r²SCAN0 gives BO4P (C222_1) an atomic volume of 10.1 Å^3/atom. Experiment gives BO4P (P3121) a volume of 9.48 Å³/atom (diffraction).